- TaWTi₆C₈ [P2/m, No. 10], -0.75% uniaxial strain along [010]: GGA-PBEsol mean atomic volume 10 Å^3/atom
- Cu2CdSiO4 [P-3m1]: SevenNet-l3i5 (machine-learned potential) mean atomic volume 12 Å^3/atom
- Ga₃ScO₆ [R3, No. 146]: MACE-MPA-0 (machine-learned potential) mean atomic volume 10 Å^3/atom
- Be₂TaScSi₂ [P3̄m1, No. 164], at 4 GPa: SevenNet-0 (machine-learned potential) mean atomic volume 13 Å^3/atom
- Ag₅InSn₂ [Pmm2, No. 25], at 1 GPa: PET-OMAD-S (machine-learned potential) mean atomic volume 19 Å^3/atom
- IrCu₂ [I4/mmm, No. 139], -0.5% biaxial strain in the (110) plane: AM05 mean atomic volume 12 Å^3/atom
- GaAl4As5 [Cm]: GGA-PBEsol mean atomic volume 23 Å^3/atom
- orthorhombic GeS: GGA-PBEsol mean atomic volume 20 Å^3/atom; vs expt.: volume = 20.54 Å³/atom (diffraction)